First-principles data

Experimentally, BaMg2Sb2 (P-3m1) has a volume of 31.92 Å³/atom (diffraction). When BaMg2Sb2 [P-3m1] is calculated with PET-OMAD-S (machine-learned potential), the mean atomic volume is 31.6 Å³ per atom.

In the lab, MgSiO3 (R-3) at ambient pressure shows a highest zone-centre phonon of 802 cm⁻¹ (powder, 293 K, Raman spectroscopy). We ran DFT (PBEsol) on ilmenite-type magnesium metasilicate (under an applied pressure of 3 GPa) (remark: without LO-TO splitting) and found that its top zone-centre optical mode is 790 cm-1.

We ran DFT (PBEsol) on cubic Ba<sub>3</sub>CdF<sub>8</sub> [Pm-3m] and found that its Debye temperature from elastic wave velocities is 264.5 K.

As measured, unstrained ZnS (F-43m) has a highest zone-centre phonon of 278 cm⁻¹ (at 16 K, by Raman scattering). When zinc blende ZnS [F-43m] ((001) in-plane biaxial strain of +2.4%) is calculated with SevenNet-0 (machine-learned potential) (remark: without LO-TO splitting), the top zone-centre optical mode is 227 cm-1.